With r2SCAN+rVV10, we obtain for Tl2TeBr6 (P4/mnc, no. 128) a heat of formation of -0.7 eV atom⁻¹.

With HSEsol, we obtain for TlCu2Se2 (I4/mmm, no. 139) a heat of formation of -0.3 eV atom⁻¹. In experiments on it, the formation enthalpy is -118.6 kJ/mol (298 K, EMF of cells with a Cu+ solid electrolyte).